According to vdW-DF2, BaSrSb4O12 in P2/m, no. 10 (+1.5% uniaxial deformation along [100]) has an electron effective mass m* of 0.40 m_0.
According to revTPSS, Fe3NiP4 in Pm (+1.5% uniaxial strain along [100]) has a volume of 11.2 Å3/atom.
At the MACE-MPA-0 (machine-learned potential) level, fct FePt (remark: without LO-TO splitting) shows a highest optical phonon frequency at Γ of 198 cm⁻¹.
Experimentally, unstrained SiC (4H, P63mc) has an electron mass of 0.36 m_e (conductivity). According to PBE, 4H-SiC in P6_3mc, no. 186 (ε_biax = +2% in the (0001) plane) (remark: doubtful: the result may have an error that comes from the set-up or the analysis) has an electron effective mass m* of 0.35 m_0.
At the GW (G0W0 from PBE) level, BeS in P4_2/mnm, no. 136 shows a calculated smallest direct gap of 5.470 eV.
At the PBEsol level, Li2TaNbO6 in R3, no. 146 (+1.2% uniaxial deformation along [0001]) shows a ⟨ε⊥⟩ of -0.332 %.
At the LDA level, GeTeO4 in Cmmm, no. 65 (using the ZrTeO4 cell parameters) (remark: doubtful: the gap is so narrow that the bands may be crossed or inverted) shows a calculated smallest direct gap of 0.954 eV.
According to LDA, TiSnSi2O8 in C2, no. 5 (remark: doubtful: the cells may differ in a second way, such as a distortion that only some of them made, so their differences needn't come from the stated change) has a calculated bandgap energy of 3.54 eV.
According to PBE, CoIrNiAl in Pmmm, no. 47 (remark: doubtful: it includes the strain energy of another functional's geometry) has an E_form of -0.31 eV atom⁻¹.
At the vdW-DF level, anatase HfO2 (ε_biax = -0.5% in the (001) plane) (remark: doubtful) shows a hole eff. mass (directional harmonic avg.) of 1.918 m_0.
At the PBE level, AgLiClBr in P3m1, no. 156 (ε_biax = +1% in the (10-10) plane) shows a volume of 26.6 Å3/atom.
According to PBE, A15 V3Ga in Pm-3n (+0.75% uniaxial strain along [001]) has a magnetic moment per atom of 0.15 Bohr magnetons per atom.
At the r²SCAN level, Pb2ZrSnO6 in Amm2, no. 38 (ε_biax = -2.25% in the (100) plane) shows a hole eff. mass (directional harmonic avg.) of 0.583 m_0.
According to PBE, Zr3GeO8 in P2/m, no. 10 (using the Sn3GeO8 cell parameters) has a Debye temperature from elastic wave velocities of 611.9 K.
According to PBE, Bi2O2S in I4/mmm, no. 139 (using the Bi2O2Se cell parameters) has a calculated smallest direct gap of 1.361 eV.
At the SevenNet-l3i5 (machine-learned potential) level, CoSi in P63/mmc (started as wurtzite) shows a volume of 15.2 Å3/atom.
At the PBE level, NaPt3Al in P6/mmm (+1% uniaxial strain along [0001]) shows a cell length a of 5.497 Å, a c of 6.736 Å, a D_calc of 11.97 g/cm^3, an avg. NN distance rNN of 2.631 Å, a shortest Pt–X distance (X in the first shell) of 2.505 Å and a d_max from Pt to its first coordination shell of 2.505 Å.
According to LDA, Ba2AlTaO6 in Fm-3m, no. 225 (initial structure: R-3) has a volume of 12.3 Å3/atom.
At the PBEsol level, LaP5 in P2_1/m, no. 11 (ε_biax = -1.5% in the (001) plane) (remark: doubtful: this method may have relaxed the cell to another structure than the given one) shows a d_max from La to its first coordination shell of 3.202 Å and a strain along the (001) plane normal of 0.689 %.
According to PET-OMat-S (machine-learned potential), SnSi4 in R3m, no. 160 has a wavenumber of the lowest-lying optical phonon at the Brillouin zone centre (negative if imaginary) of 46.58 cm⁻¹.
Experiment gives unstrained TiNiSi (Pnma) a volume of 13.19 Å³/atom (diffraction). At the PET-MAD-S 1.6 (machine-learned potential) level, half-Heusler TiNiSi (ε_biax = -1.2% in the (110) plane) shows a volume of 13.9 Å3/atom.
At the TPSS level, C15 Laves phase BaPd2 in Fd-3m (+2.4% biaxial strain in the (001) plane) (remark: doubtful) shows an electronic density of states near the Fermi level (within about 0.2 eV) of 0.219 states/eV per atom.
At the PBEsol level, Pb2SnSSe2 in Immm, no. 71 (+1.5% strain along [100], no Poisson relaxation) shows an avg. NN distance rNN of 2.976 Å, a shortest Se–X distance (X in the first shell) of 2.988 Å and a d_max from Se to its first coordination shell of 3.088 Å.
At the r²SCAN level, WAl in Cmmm, no. 65 shows a volume of 15.2 Å3/atom.